Computed values

PbZnSSe (P4/mmm, no. 123), under 2 GPa; r2SCAN+D3(BJ); density of states within about 0.2 eV of the Fermi level: 0.185 states/eV per atom; mean Fermi velocity: 7.564 10⁵ m/s
LaNbO$_{3}$ (Pm$\bar{3}$m, no. 221); DFT (LDA); density of states within about 0.2 eV of the Fermi level: 0.495 states/eV per atom
bcc molybdenum, under 10 GPa; DFT-PBEsol; density of states within about 0.2 eV of the Fermi level: 0.605 states/eV per atom; mean Fermi velocity: 8.317 10⁵ m/s; Drude plasma energy (mean over directions): 9.214 eV; resistivity times mean free path, ρλ (mean over directions): 5.579 10⁻¹⁶ Ω m²; vs observed: Mo (Im-3m): product of resistivity and mean free path = 6.2 10⁻¹⁶ Ω m² (film, 295 K, by Fuchs' model, Fuchs-Sondheimer fit of resistivity against thickness); Mo (Im-3m) at ambient pressure: plasma energy = 5.78 eV (from infrared Drude fit, optical)
PbSi$_{2}$ (C2/m, no. 12); DFT (LDA) (remark: doubtful); density of states within about 0.2 eV of the Fermi level: 0.035 states/eV per atom
MnVP$_{2}$ (P$\bar{3}$m1, no. 164); WC; density of states within about 0.2 eV of the Fermi level: 0.735 states/eV per atom; mean Fermi velocity: 2.533 10⁵ m/s; spin polarisation near the Fermi level: 10.89 %; largest spin moment on one atom: 1.354 μB
palladium monogermanide (PdGe) (P6$_{3}$/mmc, no. 194); DFT (LDA); density of states within about 0.2 eV of the Fermi level: 0.506 states/eV per atom; mean Fermi velocity: 7.169 10⁵ m/s
CaZn$_{2}$N$_{2}$ (P2/m, no. 10), keeping the SrZn$_{2}$N$_{2}$ lattice; DFT-PBEsol (remark: doubtful: the average over energy may be far from the value at the Fermi level itself, and can even change the other way); density of states within about 0.2 eV of the Fermi level: 0.169 states/eV per atom
CaZrPd4Bi2 (R-3m), +1.5% biaxial strain in the (0001) plane; DFT-PBEsol; density of states within about 0.2 eV of the Fermi level: 0.267 states/eV per atom; energy relative to the unstrained cell: 5.072 meV/atom; mean in-plane stress, positive in tension: 2.675 GPa
Ti2NbTa2C5 (C2/m), +0.75% biaxial strain in the (100) plane; DFT-PBE; density of states within about 0.2 eV of the Fermi level: 0.337 states/eV per atom; energy relative to the unstrained cell: 2.042 meV/atom; mean in-plane stress, positive in tension: 4.510 GPa
Nb$_{3}$Cu (Pm$\bar{3}$m, no. 221); MS2; density of states within about 0.2 eV of the Fermi level: 1.266 states/eV per atom; mean Fermi velocity: 3.686 10⁵ m/s
RbCo$_{2}$As$_{2}$ (I4/mmm, no. 139); DFT-r2SCAN; density of states within about 0.2 eV of the Fermi level: 0.443 states/eV per atom
PbHg$_{3}$SeTe$_{3}$ (P4/mmm, no. 123), under 4.5 GPa; optB86b-vdW (remark: doubtful); density of states within about 0.2 eV of the Fermi level: 0.408 states/eV per atom
Cd2SeTe (P4/mmm), on the lattice of Sn2SeTe; DFT-PBEsol; density of states within about 0.2 eV of the Fermi level: 0.480 states/eV per atom; mean Fermi velocity: 3.959 10⁵ m/s
SnGeO2S2 (Cmmm), at 16 GPa; r2SCAN+rVV10 (remark: doubtful); density of states within about 0.2 eV of the Fermi level: 0.031 states/eV per atom
TiNiSi$_{4}$ (Amm2, no. 38), under 4 GPa; DFT-r2SCAN; density of states within about 0.2 eV of the Fermi level: 0.509 states/eV per atom
HfIn (Pm-3m); DFT-r2SCAN; density of states within about 0.2 eV of the Fermi level: 1.083 states/eV per atom; mean Fermi velocity: 4.205 10⁵ m/s
HSbTe$_{3}$ (R$\bar{3}$, no. 148), keeping the HAsTe$_{3}$ lattice; DFT-PBEsol; density of states within about 0.2 eV of the Fermi level: 0.425 states/eV per atom
Hf$_{2}$ZrCN$_{2}$ (P$\bar{3}$m1, no. 164), under uniaxial strain of +3% in the [0001] direction, other dimensions fixed; DFT-PBE; density of states within about 0.2 eV of the Fermi level: 0.269 states/eV per atom
Au$_{2}$In (P6$_{3}$/mmc, no. 194), under 10 GPa; DFT-PBE; density of states within about 0.2 eV of the Fermi level: 0.236 states/eV per atom
TiIrO$_{3}$ (R3, no. 146); DFT (LDA); density of states within about 0.2 eV of the Fermi level: 0.960 states/eV per atom; largest spin moment on one atom: 0.000 μB
Sr$_{2}$Pd$_{4}$As$_{2}$SbP (P4mm, no. 99), biaxially strained by +0.8% in the (100) plane; DFT-r2SCAN; density of states within about 0.2 eV of the Fermi level: 0.415 states/eV per atom; energy relative to the unstrained cell: 1.186 meV/atom; mean in-plane stress, positive in tension: 1.269 GPa
bcc indium; DFT-r2SCAN; density of states within about 0.2 eV of the Fermi level: 0.452 states/eV per atom; mean Fermi velocity: 15.65 10⁵ m/s
ZrTi$_{2}$Nb$_{2}$N$_{5}$ (R3m, no. 160), uniaxial [0001] strain of -1.2%; DFT-PBEsol (remark: doubtful: the k-mesh, or the interpolation on it, may be too coarse); density of states within about 0.2 eV of the Fermi level: 0.428 states/eV per atom
MoCrC2 (P63/mmc); DFT-PBEsol (remark: doubtful: the average over energy may be far from the value at the Fermi level itself, and can even change the other way); density of states within about 0.2 eV of the Fermi level: 0.313 states/eV per atom